According to DFT-PBEsol, Pb4CaTe5 in I4/mmm has a volume per atom of 33.1 Å³/atom.
At the DFT (r2SCAN) level, monoclinic Lu₂Si₂O₇ in P2₁/c shows a volume per atom of 12.4 Å³/atom. In experiments on Lu2Si2O7 (C2/m), the volume is 12.51 Å³/atom (293 K, diffraction).
At the TM level, tetragonal AgZn₂InS₄ in I4̄2m shows a hole effective mass (harmonic mean over directions) of 0.373 m0.
At the hybrid DFT (HSE06) level, rhombohedral K₅AuSb₂ in R3̄m shows a theoretical electronic band gap of 1.41 eV.
At the DFT-PBEsol level, rhombohedral InAl₃BSb₅ in R3m shows a density of states within about 0.2 eV of the Fermi energy of 0.049 states/eV per atom.
At the PET-OMat-S (machine-learned potential) level, hexagonal RhSn in P6₃/mmc shows a frequency of the lowest Γ-point optical mode (negative values denote imaginary frequencies) of 135.9 cm-1.
At the PET-OMat-S (machine-learned potential) level, tetragonal TiNbGe in I4/mmm shows a frequency of the lowest Γ-point optical mode (negative values denote imaginary frequencies) of 99.49 cm-1.
At the rSCAN level, BaCuGa in P-6m2 shows a theoretical electronic band gap of 0.00 eV.
According to optB88-vdW, orthorhombic Hf₆TeSe₃ in Amm2 has a density of states within about 0.4 eV of the Fermi energy of 0.426 states/eV per atom.
At the DFT (r2SCAN) level, rhombohedral WTi₂VC₄ in R3m shows a density of states within about 0.2 eV of the Fermi energy of 0.410 states/eV per atom.
According to DFT (LDA), AlLa3Y2 in P4/mmm has a density of states within about 0.2 eV of the Fermi energy of 1.242 states/eV per atom.
According to DFT (r2SCAN), tetragonal ScSbSe in P4/nmm (+3% uniaxial strain parallel to [001]) has a density of states within about 0.2 eV of the Fermi energy of 0.413 states/eV per atom, a total energy per atom referenced to zero strain of 6.313 meV atom⁻¹ and a uniaxial stress σ (positive in tension) of 2.725 GPa.
According to DFT (r2SCAN), orthorhombic Hg₃ZnSeSTe₂ in Amm2 has an E_f of -0.31 eV per atom.
At the HISS level, B2 MnPd (+1% biaxial strain parallel to (110)) (remark: not the ground state) shows a theoretical electronic band gap of 0.00 eV. In experiments on unstrained MnPd (P4/mmm), the band gap is 0 eV (metallic, no gap).
At the DFT-PBEsol level, ilmenite-type CdGeO₃ shows a low-frequency dielectric constant of 13.7.
At the DFT-PBEsol level, Mg3ZnO4 in P3m1 (-2% uniaxial strain along [0001]) shows a total energy per atom referenced to zero strain of 2.413 meV atom⁻¹ and a uniaxial stress σ (positive in tension) of -2.897 GPa.